Simulation summary

BEEF-vdW gives ordered Cd0.6Hg0.4S in Imm2 a computed Eg (direct) of 0.364 eV.
LDA (VWN) gives Ga2SeS in R3m a computed Eg (direct) of 1.045 eV.
RS-DDH predicts that monoclinic SrAl2O4 (biaxial ε∥ = -1.5%, (100) plane) has a computed Eg (direct) of 7.640 eV. Measurements on unstrained SrAl2O4 (P21) find a band gap of 6.5 eV.
LDA predicts that C18H12As4 in P-1 (remark: doubtful: the cells may differ in a second way, such as a distortion that only some of them made, so their differences needn't come from the stated change) has a computed Eg (direct) of 1.138 eV.
HSE gives RbBe4As2P in C2/m a computed Eg (direct) of 1.481 eV.
CAM-B3LYP predicts that ScLiO2 in P63/mmc has a computed Eg (direct) of 8.458 eV.
WC predicts that CaTiP2O8 in C2/m (+3.6% (100) biaxial strain, out-of-plane dimension fixed) has a computed Eg (direct) of 2.320 eV.
M06-SX gives TiPt2S5Se in P3m1 (+2% (0001) biaxial strain, out-of-plane dimension fixed) a computed Eg (direct) of 1.239 eV.
B3PW91 gives P4SeO7 in P-1 a computed Eg (direct) of 4.910 eV.
HSEsol predicts that Sn3Bi6Te11Se in Cm has a computed Eg (direct) of 0.825 eV.
evGW@r²SCAN predicts that CdPb4S5 in I4/mmm (-2% [100] uniaxial strain) has a computed Eg (direct) of 1.286 eV.
GAM predicts that AgBiS2 in P4mm has a computed Eg (direct) of 0.785 eV.
WC gives Zn2Sb2O7 in C2/m (-1.2% [001] uniaxial strain) a computed Eg (direct) of 1.980 eV.
PBE0-1/3 gives Ga3Se2S in P3m1 (at 2 gigapascals) a computed Eg (direct) of 3.111 eV.
HSE predicts that orthorhombic LaTaO4 ([001], [100] shear strain component = +1.5%) has a computed Eg (direct) of 5.095 eV, an E(ε) − E(0) of 1.009 meV/atom and a shear stress τ of 1.575 GPa.
GGA-PBEsol gives InGa4P4Sb in Cm (at the lattice parameters of InGa4As4Sb) (remark: doubtful: the gap is so narrow that the bands may be crossed or inverted) a computed Eg (direct) of 0.040 eV.
HSE gives BiScO3 in Pcca a computed Eg (direct) of 3.467 eV.
GW (G0W0 from HSE06) predicts that Ga2Te5 in I4/m (+3% [100] uniaxial strain) has a computed Eg (direct) of 2.056 eV. When Ga2Te5 (I4/m) is measured, the smallest direct gap is 1.36 eV (film, optical absorption corrected for scattering).
HSE06+D3 gives C20H18 in C2 a computed Eg (direct) of 4.159 eV and a hole effective mass mh* harmonically averaged over directions of 3.066 m_e.
PBEsol+D3 gives Ca3Ga3Si2SbO14 in P321 (biaxial ε∥ = +3%, (0001) plane) a computed Eg (direct) of 3.500 eV.
TPSSh gives MgHgTe2 in Pmn21 (-0.75% uniaxial strain along [010]) a computed Eg (direct) of 1.300 eV.
r²SCAN predicts that X2-Y2SiO5 in C2/c (+1% biaxial strain in the (010) plane) has a computed Eg (direct) of 5.383 eV. As measured, unstrained Y2SiO5 (C2/c) has an optical gap of 6.69 eV (8 K).
r²SCAN gives CaSi4O4 in I41/amd a computed Eg (direct) of 1.123 eV.
HSE predicts that Ruddlesden–Popper Sr3Ti2O7 (biaxial ε∥ = +0.75%, (100) plane) has a computed Eg (direct) of 3.727 eV, an E(ε) − E(0) of 1.200 meV/atom and an average in-plane normal stress (+ tensile, − compressive) of 2.320 GPa.
B3LYP predicts that SiS2 in C2/m has a computed Eg (direct) of 2.287 eV.
HSE predicts that BAl3P2As2 in Cmm2 has a computed Eg (direct) of 1.556 eV.
HSE gives CaPdO3 in P63/mmc a computed Eg (direct) of 3.469 eV and a hole effective mass mh* harmonically averaged over directions of 2.099 m_e.
HSE06+D3 predicts that C14H12Br4 in P-1 (at 0.5 gigapascals) has a computed Eg (direct) of 3.621 eV and a hole effective mass mh* harmonically averaged over directions of 1.791 m_e.
LDA predicts that Sr2CaBr6 in C2/m (+1.5% [001] uniaxial strain) has a computed Eg (direct) of 3.933 eV.
v2-sregTM predicts that Sr5CaO6 in C2/m (-3% (010) biaxial strain, out-of-plane dimension fixed) has a computed Eg (direct) of 3.271 eV.
rSCAN predicts that Na2CdBr4 in Cmmm (-0.75% [001] uniaxial strain) has a computed Eg (direct) of 3.743 eV.
HSE predicts that La2STeH2 in P-3m1 (+3% uniaxial strain along [1-100]) has a computed Eg (direct) of 2.479 eV, a hole effective mass mh* harmonically averaged over directions of 0.670 m_e, an E(ε) − E(0) of 6.574 meV/atom and a stress along the uniaxial loading direction (positive for tension) of 3.481 GPa.